First-principles data

cerium silver germanide CeAgGe [No. 186] / DFT (PBEsol) / lattice parameter a 4.497 Å / lattice parameter c 7.387 Å / mass per unit volume 8.231 g/cc / mean nearest-neighbour distance 2.773 Å / smallest interatomic separation 2.615 Å [measured: a = 4.544, c = 7.711 Å (diffraction)]
Cs2PtH4 [P42/mnm], Fe substituting for Pt, 1 in 4 / DFT (r2SCAN) / lattice parameter a 6.178 Å / lattice parameter c 8.822 Å / ⟨d⟩ from the doped site to its 4 NNs 1.624 Å / per-atom volume change ΔV/V0 -0.052 %
cadmium aluminum bismuth telluride CdAlBiTe [No. 160], Se substituting for Te, 1-in-7 replacement / DFT (r2SCAN) / lattice parameter a 4.529 Å / lattice parameter c 22.36 Å / ⟨d⟩ from the doped site to its 4 NNs 2.650 Å / per-atom volume change ΔV/V0 -1.433 %
platinum tantalum sulfide PtTa₂S₆ [No. 12] / r2SCAN+D3(BJ) / lattice parameter a 11.87 Å / unit-cell parameter b 3.273 Å / lattice parameter c 9.950 Å
ordered In₀.₆₂₅Ga₀.₃₇₅Se₀.₇₅S₀.₂₅ [No. 156], Br substituting for Se (site 2 of 6), Br doping level: 4.17% / r2SCAN+D3(BJ) / lattice parameter a 3.893 Å / lattice parameter c 32.95 Å / ⟨d⟩ from the doped site to its 3 NNs 2.732 Å / per-atom volume change ΔV/V0 0.504 %
B2 CuPd, Na substituting for Cu, 1-in-16 replacement / DFT (r2SCAN) / lattice parameter a 2.993 Å / ⟨d⟩ from the doped site to its 8 NNs 2.658 Å / per-atom volume change ΔV/V0 1.297 %
magnesium cyanamide [No. 166] / hybrid DFT (HSE06) / lattice parameter a 3.275 Å / lattice parameter c 14.09 Å [measured: a = 3.273, c = 14.128 Å (powder X-ray diffraction)]
Fe₃Co₃Ga₂ intermetallic [No. 47], Pt substituting for Fe (next to 4 Fe and 4 Ga), Pt doping level: 8.33% / DFT (r2SCAN) / lattice parameter a 4.001 Å / unit-cell parameter b 4.025 Å / lattice parameter c 5.910 Å / ⟨d⟩ from the doped site to its 8 NNs 2.561 Å / per-atom volume change ΔV/V0 1.283 %
iron gallium sulfide Fe₂Ga₂S₅ [No. 164] / r2SCAN+rVV10 (remark: not the ground state) / lattice parameter a 3.611 Å / lattice parameter c 15.04 Å / mass per unit volume 4.023 g/cc / mean nearest-neighbour distance 2.317 Å / average interlayer spacing 15.04 Å
MnAl [Pm-3m], As substituting for Al, 1 in 16 / DFT (r2SCAN) / lattice parameter a 3.033 Å / ⟨d⟩ from the doped site to its 8 NNs 2.607 Å / per-atom volume change ΔV/V0 0.214 %
InGa2AlSb4 [P-4m2] / DFT (r2SCAN) / lattice parameter a 4.419 Å / lattice parameter c 12.51 Å
NbW3S7Se [P3m1] / r2SCAN+D3(BJ) / lattice parameter a 3.220 Å / lattice parameter c 24.83 Å
AlAs₄B₃ [No. 160] / DFT (r2SCAN) / lattice parameter a 3.525 Å / lattice parameter c 35.33 Å
orthorhombic silicon disulfide, Se substituting for Si, 1-in-12 replacement / r2SCAN+D3(BJ) / lattice parameter a 5.285 Å / unit-cell parameter b 10.16 Å / lattice parameter c 5.578 Å / ⟨d⟩ from the doped site to its 4 NNs 2.371 Å / per-atom volume change ΔV/V0 2.671 %
rhombohedral cadmium metastannate, S substituting for O, 1-in-24 replacement / DFT (r2SCAN) / lattice parameter a 5.513 Å / lattice parameter c 15.20 Å / ⟨d⟩ from the doped site to its 3 NNs 2.430 Å / per-atom volume change ΔV/V0 2.769 %
iodine chloride [No. 63], Te substituting for I, 1-in-16 replacement / r2SCAN+D3(BJ) / lattice parameter a 6.816 Å / unit-cell parameter b 4.853 Å / lattice parameter c 8.339 Å / ⟨d⟩ from the doped site to its 2 NNs 2.577 Å / per-atom volume change ΔV/V0 -0.601 %
ordered Ga₀.₅Al₁.₅NP [No. 8], C substituting for N (next to 3 Al and 1 Ga), 1-in-8 replacement / DFT (r2SCAN) / lattice parameter a 13.15 Å / unit-cell parameter b 3.436 Å / lattice parameter c 5.952 Å / ⟨d⟩ from the doped site to its 4 NNs 2.004 Å / per-atom volume change ΔV/V0 -0.074 %
ordered AlAs₀.₂₅Sb₀.₇₅ [No. 121] / DFT (r2SCAN) / lattice parameter a 6.057 Å / lattice parameter c 24.15 Å
Ru₅Pt₇ intermetallic [No. 8] / DFT (r2SCAN) / lattice parameter a 11.66 Å / unit-cell parameter b 3.843 Å / lattice parameter c 8.697 Å
hafnium zirconium niobium nitride HfZrNbN₂ [No. 160], B substituting for N (next to 3 Hf and 3 Zr), B doping level: 7.14% / DFT (r2SCAN) / lattice parameter a 3.199 Å / lattice parameter c 23.10 Å / ⟨d⟩ from the doped site to its 6 NNs 2.297 Å / per-atom volume change ΔV/V0 0.985 %
LuSn2, (001) film, about 8 Å thick / DFT (PBEsol) / lattice parameter a 4.320 Å / unit-cell parameter b 15.79 Å / mean nearest-neighbour distance 3.008 Å / thickness d from the bottommost to the topmost atom 6.689 Å
cadmium zinc selenide CdZn₂Se₃ [No. 11] / HSE06+D3 / lattice parameter a 6.687 Å / unit-cell parameter b 4.246 Å / lattice parameter c 10.11 Å / mass per unit volume 5.622 g/cc / mean nearest-neighbour distance 2.534 Å / lattice parameter β (conventional cell) 98.77 °
BaZnTiSe4 [P4/nbm] / hybrid DFT (HSE06) / lattice parameter a 8.295 Å / lattice parameter c 6.116 Å / mass per unit volume 4.470 g/cc / mean nearest-neighbour distance 2.550 Å / smallest interatomic separation 2.387 Å
yttrium platinum phosphide YPtP [No. 187] / DFT (r2SCAN) / lattice parameter a 4.097 Å / lattice parameter c 3.929 Å / mass per unit volume 9.158 g/cc / mean nearest-neighbour distance 2.602 Å / smallest interatomic separation 2.365 Å
As₂Ga₅In₂Sb₅ [No. 44] / DFT (r2SCAN) / lattice parameter a 4.324 Å / unit-cell parameter b 30.38 Å / lattice parameter c 6.120 Å
CeClTe [No. 129] / DFT (PBEsol) / lattice parameter a 4.406 Å / lattice parameter c 8.136 Å / mass per unit volume 6.374 g/cc / mean nearest-neighbour distance 3.039 Å / smallest interatomic separation 2.945 Å
MgYRh [P31m], Zr substituting for Y, 1 in 9 / DFT (r2SCAN) / lattice parameter a 7.286 Å / lattice parameter c 3.987 Å / ⟨d⟩ from the doped site to its 11 NNs 3.047 Å / per-atom volume change ΔV/V0 -1.163 %
hafnium niobium titanium carbide HfNbTi₃C₅ [No. 160], Ta substituting for Ti (site 3 of 3), 1-in-12 replacement / DFT (r2SCAN) / lattice parameter a 3.138 Å / lattice parameter c 38.32 Å / ⟨d⟩ from the doped site to its 6 NNs 2.206 Å / per-atom volume change ΔV/V0 0.458 %
strontium nickel vanadium oxide SrNi₂V₂O₈ [No. 148] / DFT (r2SCAN) / lattice parameter a 4.968 Å / lattice parameter c 21.57 Å
copper zinc germanide Cu₆Zn₅Ge [No. 10] / DFT (r2SCAN) / lattice parameter a 4.454 Å / unit-cell parameter b 5.344 Å / lattice parameter c 6.591 Å
scandium tungsten oxide Sc₆WO₁₂ [No. 148], Na substituting for Sc, Na doping level: 16.7% / DFT (r2SCAN) / lattice parameter a 9.330 Å / lattice parameter c 8.846 Å / ⟨d⟩ from the doped site to its 6 NNs 2.337 Å / per-atom volume change ΔV/V0 1.858 %
ClH₃K₄ [No. 65], Br substituting for Cl, 1-in-8 replacement / hybrid DFT (HSE06) / lattice parameter a 8.378 Å / unit-cell parameter b 11.84 Å / lattice parameter c 4.176 Å / ⟨d⟩ from the doped site to its 6 NNs 3.141 Å / per-atom volume change ΔV/V0 0.752 %